Calculated properties

formula & space group & case & observed & method & theoretical E$_{gap}$ [eV] \\
\hline
MnNi$_2$O$_6$ & P$\bar{3}$1m, No. 162 & - & - & HSE06 & 2.25 \\
MoN$_3$Ta$_2$ & R32, No. 155 & uniaxial strain ε = +2% along [0001] & - & HISS & 0.00 \\
OSb$_2$Sr$_4$ & I4mm, No. 107 & under biaxial strain of -1.2% in the (001) plane & - & DD-RSH-CAM & 1.80 \\
AgCdGeNaSe$_4$ & I$\bar{4}$, No. 82 & - & - & r2SCAN & 1.30 \\
Ta2SiGe3 & C2 & - & TaGe1.5Si0.5 (alloy): band gap = 0 eV (metallic, no gap) & HSE06 & 0.00 \\
YAu5 & P4/mmm & - & - & r2SCAN-L & 0.00 \\
Hf$_3$InN & Pm$\bar{3}$m, No. 221 & - & - & HISS & 0.00 \\
ordered In$_{0.5}$Al$_{0.5}$N & R3m, No. 160 & under biaxial strain of -1.5% in the (10$\bar{1}$0) plane & In0.5Al0.5N (alloy, wurtzite, P63mc): optical gap = 2.56 eV (film, sputtered on sapphire, degenerate n-type 10^20-10^21 cm-3, Burstein-Moss shifted) & HSE06 & 2.00 \\
Ga$_2$GeSnSr$_3$ & Imm2, No. 44 & - & - & HSE06 & 0.00 \\
TiW$_3$ & Fm$\bar{3}$m, No. 225 & lattice parameters set to W$_3$Mo values & - & r2SCAN+SOC & 0.00 \\
Föppl-structure LiO & - & [11$\bar{2}$0] axis strained by -1.5%, remaining dimensions unchanged & unstrained LiO (P63/mmc): optical gap = 3.0 eV (powder, 295 K, UV/Vis diffuse reflectance) & DD-RSH-CAM & 6.97 \\
MgCdZn2S4 & I-42m & - & - & LDA & 1.85 \\
NbRu$_6$Si$_4$W & I4/mmm, No. 139 & uniaxial strain ε = +1% along [001] & - & r2SCAN & 0.00 \\
Rh$_3$Sr$_2$Zn & R$\bar{3}$m, No. 166 & lattice parameters set to La$_2$Rh$_3$Zn values & - & HSE06 & 0.00 \\
HfMoN$_4$Ti$_2$ & Pmm2, No. 25 & - & - & r2SCAN+D3(BJ)+SOC & 0.00 \\
W2AgRh & Pmm2 & - & - & HSE06 & 0.00 \\
In$_3$P$_2$Sb & I$\bar{4}$m2, No. 119 & P = 1 GPa & - & HSE06 & 0.71 \\
cubic antiperovskite Ca$_3$NSb & - & - & - & WC & 0.34 \\
ordered Ge$_{0.5}$Si$_{0.5}$O$_2$ & I4$_1$md, No. 109 & uniaxial strain ε = -1% along [110] & - & TASK & 5.07 \\
InAl3P3As & P3m1 & - & - & r2SCAN+D3(BJ) & 1.75 \\
HgS & P6$_3$mc, No. 186 & lattice parameters set to HgSe values & unstrained HgS (cinnabar (alpha), P3121): band gap = 2.1 eV (direct) & r2SCAN & 0.00 \\
BiCa$_3$Ga$_6$Sb$_2$ & C2/m, No. 12 & - & - & HISS & 0.00 \\
BiInS & C2/m, No. 12 & - & - & HSE06+D3(BJ) & 0.80 \\
Cd$_3$MgS$_3$Se & Pm, No. 6 & - & - & r2SCAN & 1.76 \\
Al$_4$Pt & R$\bar{3}$m, No. 166 & lattice parameters set to NiAl$_4$ values & - & WC & 0.00 \\
BaBrIO$_4$ & Aea2, No. 41 & - & - & DD-r2SCANH & 4.04 \\
In2Al2PAs3 & P-4m2 & +1% biaxial strain in the (110) plane & - & rev-vdW-DF2 & 0.51 \\
Ag$_2$LaPd & R3m, No. 160 & lattice parameters set to LaPdCu$_2$ values & - & AM05 & 0.00 \\
RhNi & P4/mmm & - & - & vdW-DF2 & 0.00 \\
BaPo & Fm$\bar{3}$m, No. 225 & - & - & r2SCAN & 1.83 \\
Hf$_2$S & P6$_3$/mmc, No. 194 & under biaxial strain of -1.2% in the (10$\bar{1}$0) plane & - & HSE12s+SOC & 0.00 \\
orthorhombic CdP$_2$ & - & - & CdP2 (phase not stated): band gap = 1.93 eV (approximate) & HSE06 & 2.13 \\